formula & space group & case & method & remark & result & expt. \\
\hline
ZnO with 16.7% cation-site Mg doping in the layered-hexagonal (h-BN-type) phase, layers held planar & - & clamped to the wurtzite phase's (0001) plane at +1% biaxial strain, one quasi-random Zn40Mg8O48 cell & LDA & not checked against measurements & lattice constant a 3.227 Å; cell length c 4.668 Å & - \\
zinc blende AlN doped with 4.17% Y on the cation sites & - & stress-free, one quasi-random Al46Y2N48 cell & LDA & not checked against measurements & lattice constant a 4.377 Å & - \\
B-doped wurtzite GaN with B on 4.17% of cation sites & - & (0001) film at +3% biaxial strain, one quasi-random Ga46B2N48 cell & LDA & not checked against measurements & lattice constant a 3.220 Å; cell length c 5.026 Å & - \\
Li2RhGa & F-43m & - & RPBE & - & a 6.0609 Å & a = 6.032 Å (diffraction) \\
polar orthorhombic (Pca21) ZrO2 with Se on 1.56% of the anion sites & - & stress-free, Zr32O63Se cell & LDA & not checked against measurements & lattice constant a 5.234 Å; unit-cell dimension along the b axis 5.040 Å; cell length c 5.040 Å & - \\
TiO2 (anatase) with mixed substitutional and interstitial Mg doping (1 in place of Ti and 1 interstitial per 8 f.u.) & - & lowest arrangement found, stress-free, space group P1, the ideal anatase cell's axes a ≤ b & GGA-PBEsol & not checked against measurements & a 3.813 Å; length of lattice vector b 3.923 Å; unit-cell dimension c 9.337 Å; formula unit volume Vfu 34.91 Å³; max. cell-angle deviation from 90° 0.4 degrees & - \\
layered hexagonal (held flat) Al0.75Sc0.25N with La on 2.08% of the cation sites & - & stress-free, one quasi-random Al35Sc12LaN48 cell & r²SCAN & not checked against measurements & lattice constant a 3.419 Å; cell length c 4.296 Å & - \\
MgO in the B1 (NaCl) phase & - & (111) film at -2% biaxial strain, space group R-3m, pseudocubic axes a ≤ b ≤ c & r2SCAN+rVV10 & not checked against measurements & a 4.141 Å; length of lattice vector b 4.141 Å; unit-cell dimension c 4.141 Å; formula unit volume Vfu 17.74 Å³; max. cell-angle deviation from 90° 1.0 degrees & - \\
Cd-doped wurtzite ZnO with Cd on 25% of cation sites & - & (0001) film at -1% biaxial strain, one quasi-random Zn36Cd12O48 cell & r2SCAN+rVV10 & not checked against measurements & lattice constant a 3.286 Å; cell length c 5.367 Å & - \\
polar orthorhombic (Pca2_1) Hf0.5Zr0.5O2, La on 3.12% of cation sites, Sc on 3.12% of cation sites, compensating O vacancies on 1.56% of O sites & - & stress-free, one quasi-random Hf15Zr15LaScO63 cell & GGA-PBEsol & not checked against measurements & lattice constant a 5.249 Å; unit-cell dimension along the b axis 5.041 Å; cell length c 5.079 Å & - \\
Mg-Ge co-doped wurtzite GaN with 12.5% Mg and 12.5% Ge on the cation sites & - & stress-free, one quasi-random Ga36Mg6Ge6N48 cell & HSE06 & not checked against measurements & lattice constant a 3.199 Å; cell length c 5.184 Å & - \\
CrB-type VB & - & - & GGA-PBEsol & - & a 3.0145 Å; length of lattice vector b 7.9705 Å; cell length c 2.9473 Å & a = 3.059, b = 8.046, c = 2.971 Å (polycrystal, X-ray diffraction, on the paper's own axes) \\
halite-type GaN with indium replacing 50% of the host cations & - & stress-free, one quasi-random Ga24In24N48 cell & r2SCAN+rVV10 & not checked against measurements & lattice constant a 4.485 Å & - \\
rs-AlN doped with 2.08 cation% Zn and 2.08 anion% O & - & stress-free, one quasi-random Al47ZnN47O cell & r²SCAN & not checked against measurements & lattice constant a 4.045 Å & - \\
GaN:Zn,Mo (12.5 and 4.17 cat%, respectively), layered hexagonal structure with the layers fixed flat & - & stress-free, one quasi-random Ga40Zn6Mo2N48 cell & r2SCAN+rVV10 & not checked against measurements & lattice constant a 3.315 Å; cell length c 4.732 Å & - \\
TlS & R-3m & - & RPBE & without dispersion, so weakly bound layers or chains may lie too far apart & a_hex 4.117 Å; hexagonal lattice constant c 22.449 Å & - \\